Crystal	Space group	System	experiment	Theory	Remark	Result
MgZn3O4	Amm2	neutral Zn-on-Mg antisite, 32-atom cell, from the pure elements	-	DFT-LDA	doubtful: it includes the strain energy of another functional's geometry	defect formation enthalpy ΔHf 2.2 eV
HfSSe	P3m1	atomically thin sheet, 3-layer slab	-	PET-MAD-S 1.6+D3(BJ) (machine-learned potential)	-	cleavage energy 0.4 J/m²
Ba2Ca5	C2/m	(100) facet, 6.6 Å thick film	-	DFT (PBEsol)	-	surface energy 0.5 J/m²
SnPbS2	P4/mmm	(110) surface, 11.8 Å film	-	HSE06 hybrid DFT	-	IP 4.5 eV
MgZn7O8	Amm2	nitrogen dopant on an oxygen site (NO) (site 3 of 5), 12.5% N-doped	-	r2SCAN+rVV10	doubtful	calculated widest DOS gap near the Fermi level EF 0.758 eV
AuBe	P213	-	band gap = 0 eV (a metal, no gap)	DFT (PBE)	-	calculated energy band gap 0.0 eV
NaYBi	I4/mmm	(100) facet, 9.0 Å thick film	-	WC	-	work function Φ 2.6 eV
PtNiSi2	Pmn21	(100) facet, 14.0 Å thick film	-	PET-OMAD-S (machine-learned potential)	-	surface energy 1.8 J/m²
Mo2Se3Te	Pmm2	neutral selenium vacancy defect (VSe) (site 3 of 3), 24-atom supercell, elemental reference states	-	PBE+D3(BJ)	-	defect formation enthalpy ΔHf 3.4 eV
PtPdTe4	P21/c	-	-	DFT (PBEsol)	-	lowest q = 0 optical phonon frequency ν_opt (minus sign if imaginary) 50.76 cm⁻¹
coesite (silicon dioxide)	C2/c	phosphorus dopant on an oxygen site (PO) (site 3 of 5), 1 in every 16 substituted	-	PBE0@PBE	-	calculated highest occupied to lowest unoccupied eigenvalue gap 3.021 eV; net magnetic moment of the simulation cell (spin only) 1 μ_B; largest on-site spin moment 0.328 μ_B
zirconium (Zr)	Fm-3m	(001) facet, 4.5 Å thick film	bulk Zr (phase not stated): band gap = 0 eV (a metal, no gap)	r2SCAN meta-GGA	-	calculated energy band gap 0.0 eV
silicon carbide (SiC)	Imm2	-	SiC (27-layer polytype, R3m): volume = 10.34 Å³/atom (diffraction)	r2SCAN meta-GGA	-	average volume per atom 11 Å3/atom
hafnium mononitride (HfN)	P63/mmc	-	HfN (Fm-3m): volume = 11.53 Å³/atom (diffraction)	DFT (PBEsol)	-	average volume per atom 11 Å3/atom
AlB2-type HfB2	P6/mmm	(11-20) surface, 7.8 Å film	-	r2SCAN meta-GGA	-	DOS within ~0.2 eV of EF 0.399 states/eV per atom
SiGe	P1	neutral germanium antisite on the silicon site (GeSi) (site 1 of 5), 30-atom host supercell	Si0.5Ge0.5 (alloy, amorphous): optical gap = 1.43 eV (film, hydrogenated a-Si,Ge:H, about 50 at.% Ge, magnetron sputtered, Tauc plot)	DFT (PBEsol)	-	calculated widest DOS gap near the Fermi level EF 0.431 eV; calculated highest occupied to lowest unoccupied eigenvalue gap 0.431 eV
simple cubic germanium	-	(001) facet, 16.3 Å thick film	Ge (Fd-3m): surface energy = 1.06 J/m² ({111} implied)	r2SCAN meta-GGA	-	surface energy 0.4 J/m²
NiCuAl3	P3m1	(11-20) surface, 6.1 Å film	-	PET-OMat-S (machine-learned potential)	-	surface energy 1.4 J/m²
Ag2AlGaTe4	I-4	-	-	DFT (PBE)	-	E_form -0.3 eV/atom
lithium gallium sulfide (LiGaS2)	R3m	-	LiGaS2 (Pna21): volume = 20.01 Å³/atom (diffraction)	DFT (PBE)	-	average volume per atom 18 Å3/atom
TaNiAl2	I-4m2	(100) surface, 7.6 Å film	-	vdW-DF2	doubtful: it includes the strain energy of another functional's geometry	surface energy 1.6 J/m²
Ta4Fe4BiSb3	P-43m	-	-	DFT-LDA	doubtful: it includes the strain energy of another functional's geometry	formation energy referenced to the F-43m phases of TaFeSb and TaFeBi 3.909 meV per atom
dicobalt boride (Co2B)	I4/mcm	(101) facet, 8.1 Å thick film	-	revPBE	doubtful: it includes the strain energy of another functional's geometry	surface energy 2.5 J/m²
Tl2TiF6	P-3m1	-	-	DFT (PBE)	-	Hill-averaged shear modulus GH 6.32 GPa; aggregate Young's modulus Y (VRH) 17.43 GPa; elastic tensor component C11 39.27 GPa; elastic tensor component C12 23.90 GPa; elastic tensor component C13 15.73 GPa; elastic tensor component C33 31.98 GPa